Q: What does revPBE give for niobium tin carbide MAX phase (P6_3/mmc)?
A: The formation energy is -0.42 eV per atom.

Q: What does RPBE give for Ag4V2O7 (Pbca) (remark: it relaxed far from the starting structure)?
A: The formation energy is -1.28 eV per atom.

Q: What does MACE-MPA-0 (a learned potential that was trained on PBE), at its own relaxed structure and not DFT's give for Ni3Sn-type lanthanum trialuminide?
A: The formation energy is -0.45 eV per atom.
In experiments on it, the formation enthalpy is -176 kJ/mol (powder, direct calorimetry).

Task: estimate the r²SCAN result for scacchite (manganese dichloride) (R-3m).
Answer: formation energy -1.61 eV per atom
When it is measured, the formation enthalpy is -481.3 kJ/mol (298 K).

Task: estimate the HSE06 result for orthorhombic perovskite lanthanum scandium oxide.
Answer: formation energy -3.69 eV per atom

Q: What does r2SCAN+D3 give for LuCo3 (R-3m)?
A: The formation energy is -0.17 eV per atom.

Q: What does r2SCAN0 give for TmAu3 (Pmmn)?
A: The formation energy is -0.77 eV per atom.

Task: estimate the r2SCANh result for OsSe2 (osmium diselenide) (Pa-3).
Answer: formation energy -0.33 eV per atom
In experiments on OsSe2 (Pa-3), the formation enthalpy is -120.1 kJ/mol, or -0.4149 eV/atom (cubic, 298 K).

Q: What does HSE06 give for TiBr2 (titanium(II) bromide) (P-3m1)?
A: The formation energy is -1.50 eV per atom.
Measurements on it find a formation enthalpy of -398 kJ/mol (CdI2 type).

Task: estimate the rVV10 result for double perovskite caesium sodium bismuth chloride.
Answer: formation energy -1.82 eV per atom

Task: estimate the MACE-MPA-0 (a learned potential that was trained on PBE), at its own relaxed structure and not DFT's result for LaRh (Cmcm).
Answer: formation energy -0.76 eV per atom
Measurements on LaRh (Cmcm) find a formation enthalpy of -113 kJ/mol (298 K, high temperature calorimetry).

Task: estimate the PBEsol result for L12 Mn3Ir.
Answer: formation energy -0.12 eV per atom